LiCuGe (P-6m2), (10-12)-oriented surface / r2SCAN meta-GGA / specific surface energy 0.70 J/m^2
Hf3MoN6 (Cmc21), (110)-oriented surface / r2SCAN meta-GGA / valence band maximum below the vacuum level 5.56 eV
Y7In3N2 (I4/mmm) / r2SCAN meta-GGA / E_f -1.05 eV per atom
YCrO4F (C2/m) / r²SCAN+U / average volume per atom 14.9 Å³/atom
CaNdAl3O7 (Cmm2) / r2SCAN meta-GGA (remark: 4f levels left out) / calculated energy gap 4.95 eV
BeSnP2 (I-42d) / strained cells' stresses (r²SCAN+rVV10) / longitudinal elastic stiffness given to AMSET 154 GPa
Sr(SeH)I (P63mc) / an optimally tuned hybrid (PBE-based) / SR exact-exchange weight from optimal tuning 43.7 % / Wannier function spread (tuning orbital) 2.31 Å²
chalcopyrite CuGaS2 (I-42d) / an independent-particle absorption spectrum (r²SCAN, shifted to HSE06's gap) / static birefringence Δn (IPA) 0.016 / spread in the absorption edge across light polarizations 0.13 eV / index of refraction n(λ → ∞) at the independent-particle level 2.58 / electronic contribution to the relative permittivity at the independent-particle level 6.63 / calculated absorption onset relative to the band gap 0.12 eV [measured: size of the birefringence = 0.0057 (ne < no), refractive index = 2.67 (chalcopyrite), electronic permittivity = 6.15 (chalcopyrite)]
stishovite (SiO2) / harmonic phonons in HSE06 (as a correction to r²SCAN's) / HSE06 rms displacement of O along one axis at 298 K 0.052 Å / O-projected mean phonon frequency ⟨ω⟩ from HSE06 623 1/cm
MnFeCo6 (Amm2), pair: Fe Mn / a learned potential / ML-potential energy change for the most favourable interchange of two atoms (ML-relaxed cells, not DFT-relaxed) -0.03 eV / lowest alternative site-ordering energy with the crystal as zero, by MLIP on cells optimised with the MLIP and not DFT (smallest cells, or any cell when clearly below zero) -2 meV atom⁻¹
Ba3ZnO4 (R-3c) / perturbation theory (r²SCAN) / ε∞ (AMSET input) 4.0
KNdPdO3 (C2/m) / HSE06 hybrid DFT (remark: 4f moments left out) / net spin moment 0.00 Bohr magnetons per atom
Sc2Mg2Ag (I4/mmm) / linear response in r²SCAN / electron-phonon mass enhancement parameter λ at the r2SCAN level 0.39
Ta4CN (C2/m) / r2SCAN meta-GGA / net spin moment 0.00 Bohr magnetons per atom
scheelite-type BiAsO4, (114)-oriented surface / r²SCAN+rVV10 / specific surface energy 0.85 J/m^2
BaGa2SiSe6 (P1) / HSE06 hybrid DFT / calculated smallest direct band-gap energy Eg,dir 3.29 eV [measured: BaGa2SiSe6 (trigonal, R3): band gap = 2.88 eV]
Y3Ir3Al (Cmcm) / r²SCAN, with independent particles / optical constant k of the film at 365 nm 2.49 / refractive index n of the film at 365 nm 2.57
ThMg16Al12 (I-43m) / the bands' velocities (r²SCAN, with PBEsol's spin-orbit correction) / Drude plasma frequency from r2SCAN, SOC-corrected where applicable 3.87 eV
CaCu5-type YNi5 / r2SCAN meta-GGA / average volume per atom 13.2 Å³/atom [measured: volume = 13.58 Å³/atom (diffraction)]
Pb2OF2 (P42/nmc) / r2SCAN meta-GGA / modulus of rigidity 18 GPa / modulus of elasticity 46 GPa
ikunolite (Bi4S3) (R-3m) / optB86b-vdW / net spin moment 0.00 Bohr magnetons per atom
Zn2Ge3O8 (P4332) / Boltzmann equation in r²SCAN / coherence fraction κC/(κP + κC) at 300 K from r2SCAN BTE calculations 4.65 % / lattice thermal conductivity anisotropy ratio κ_max/κ_min at 300 K (BTE, r2SCAN) 1.00 / lowest directional κL at 300 K (r2SCAN) 10.97 W/(m K) / average phonon linewidth-to-frequency ratio at 300 K from the Boltzmann transport equation with r2SCAN 1.44 % / directionally averaged lattice thermal conductivity κL at 300 K from the r2SCAN phonon BTE 10.97 W/(m K)
Sc3CuGa2 (P-3m1), (01-11)-oriented surface / r2SCAN meta-GGA / electron work function 3.43 eV
BaPd2Sb2 (P4/nmm) / r2SCAN meta-GGA / net spin moment 0.00 Bohr magnetons per atom